First-principles data

compound; symmetry; case; method; remark; result; lab value
RuIr3O8; R-3; -; vdW-DF2; doubtful: the average over energy may be far from the value at the Fermi level itself, and can even change the other way; DOS within ~0.4 eV of EF 0.659 states/eV per atom; -
B2AlP2As; No. 156; +2.4% [0001] uniaxial strain; DFT (PBE); without LO-TO splitting; highest Γ-point phonon frequency 709 1/cm; -
Zn6S5Te; No. 156; -; rev-vdW-DF2; doubtful: the gap is so narrow that the bands may be crossed or inverted; calculated energy band gap 0.05 eV; -
HfWTi2O8; No. 21; -; PET-OMat-S (machine-learned potential); -; atomic volume 12.9 Å³ per atom; -
Fe2Co3Cu3; No. 99; ε_biax = +1.2% in the (001) plane; DFT-LDA; -; magnetic moment per atom 1.22 μB per atom; -
Al4PSb3; No. 25; ε_biax = +1% in the (001) plane; PBE+D3; -; "strain energy per atom 1.510 meV atom⁻¹; mean in-plane stress σ∥ (positive = tensile) 0.881 GPa"; -
Sc2InN3; No. 71; at 4 GPa; HSEsol; -; calculated smallest direct gap 2.814 eV; -
WSiC2; P3m1; P3m1 order with 12% unlike pairs; DFT (PBEsol); -; atomic volume 11.5 Å³ per atom; -
Pd4SiGe3; I4mm; -2.4% uniaxial strain along [100]; DFT (r2SCAN); -; calculated energy band gap 0.00 eV; -
Ag3Cd; No. 194; uniaxial strain ∥ [0001]: +1.5%, transverse dimensions constant; DFT (PBE); -; "DOS within ~0.2 eV of EF 0.232 states/eV per atom; strain energy per atom 2.341 meV atom⁻¹; uniaxial stress (tension positive) 2.611 GPa"; -
CoNiGeSi; No. 11; -; MACE-MPA-0 (machine-learned potential); -; atomic volume 12.6 Å³ per atom; -
HfZrS2Se2; No. 156; -; PBE+D3(BJ); -; calculated smallest direct gap 1.197 eV; -
fcc Cu; -; -; DFT (r2SCAN); -; atomic volume 11.5 Å³ per atom; volume = 11.81 Å³/atom (diffraction)
VMoN2; No. 25; -; LAK; -; "DOS within ~0.2 eV of EF 0.468 states/eV per atom; Fermi velocity averaged over the Fermi surface 3.955 10⁵ m/s"; -
TaNbN2; No. 187; -2% [0001] uniaxial strain; DFT (PBE); -; "strain energy per atom 10.85 meV atom⁻¹; uniaxial stress (tension positive) -15.59 GPa"; -
HgZnSSe; No. 160; +1% [0001] uniaxial strain; DFT (PBEsol); -; "unit-cell parameter a 4.059 Å; lattice parameter c 20.15 Å; volumetric mass density 6.530 g/cm³; mean nearest-neighbour distance 2.409 Å; minimum first-shell coordination distance d_min of Se 2.473 Å; longest Se–X distance (X = first-shell neighbor) 2.637 Å"; -